First-principles data

At the HSE06 hybrid DFT level, TlV₃O₈ (P2₁/m) shows a computed smallest direct gap of 2.86 eV and a computed E_gap with SO coupling of 2.85 eV.
At the r²SCAN+U+rVV10 level, the (111̄) facet of Cu₂VO₃(AsO₄) (Cc) (remark: perhaps lowered by a distortion) shows a surface formation energy of 0.71 J m-2.
At the r²SCAN+rVV10 level, Mg₃In₂Se₆ (R3) shows a formation energy from the elements of -1.08 eV per atom.
At the r2SCAN meta-GGA level, CeCu₂Ge₂ (I4/mmm) shows a formation energy from the elements of -0.57 eV per atom.
According to r2SCAN meta-GGA, the (10-12) surface of HfRe2 (P63/mmc) has a vacuum work function of 4.24 eV.
At the r2SCAN meta-GGA level, the (101̄1) facet of YPd₆Ga₄ (P6̄m2) shows a surface formation energy of 1.40 J m-2.
According to r2SCAN meta-GGA, the (110) surface of FeGe (C2/m) has a vacuum work function of 4.77 eV.
According to r2SCAN meta-GGA, the (001) facet of Cu₂CdSiO₄ (I4̄) has a surface formation energy of 0.16 J m-2.
According to r2SCAN meta-GGA, Ni₇B₃ (P6₃mc) has a K0 of 244 GPa.
At the r2SCAN meta-GGA level, the (0001) facet of Ba₄O₃ (R3̄m) shows an adsorption energy of the undissociated NH₃ molecule with the r²SCAN meta-GGA of -0.81 eV.
At the r2SCAN meta-GGA level, the (100) surface of Ba2La2Se5 (Cmce) shows a surface formation energy of 0.46 J m-2.
According to r2SCAN meta-GGA, Pd₈Ge₂Sb (C2/m) has a shear modulus G of 35 GPa and a tensile modulus of 97 GPa.
According to r2SCAN meta-GGA, MnFe4Ga (P-1) has a formation energy from the elements of -0.05 eV per atom.
At the r2SCAN meta-GGA level, Ra5ScO6 (C2/m) shows a calculated density of 8.59 g cm⁻³, an energy relative to the most stable decomposition products of 139 meV atom⁻¹, an atomization energy per atom of 4.96 eV per atom and a density of states at the Fermi level of 0.18 per eV per atom.
At the the study of adsorption in HSE06 (starting from r²SCAN's structures) level, the (110) surface of HgBeTe2 (I-42d) (slab: large) (remark: at this coverage) shows a HSE06 adsorption energy of H of 1.30 eV.
At the r²SCAN+rVV10 level, γ-Cu₅Zn₈ shows a K0 of 132 GPa. Measurements on it find a bulk modulus of 121 GPa (synchrotron powder XRD in a diamond anvil cell to 50 GPa).
At the HSE06 hybrid DFT level, Mg₂SnO₄ (Pbam) shows a computed band gap Eg of 4.75 eV.
According to PBE0, Y3InO6 (R-3) has a net spin moment of 0.00 μB/atom.
At the r2SCAN meta-GGA level, the (101) facet of LaNi₂Ga₅ (Immm) (NSP calculation) shows a vacuum work function of 4.67 eV.
At the r2SCAN meta-GGA level, PrPa₂O₆ (Immm) shows a formation energy from the elements of -3.90 eV per atom.
At the HSE06+D3 level, ZnGaAsS (Pca2₁) shows a computed band gap Eg of 2.49 eV.
According to r²SCAN0, Ca₁₆LaZr₁₅O₄₈ (P1̄) (remark: the magnetic order is undecided) has a site magnetic moment (max.) of 0.41 μ_B and a magnetization of 0.01 T.
According to derived from a search for surface states (r²SCAN), Er2Sn2O7 (Fd-3m) (remark: may differ on a face or cut of like energy; a learned potential puts a cut that couldn't be used 0.37 J/m² lower; 4f levels left out) has a surface-to-bulk band gap ratio (semilocal DFT) of 21 %.
At the r2SCAN meta-GGA level, the (310) facet of Lu₂Pd₂Sn (P4/mbm) shows a vacuum work function of 4.01 eV.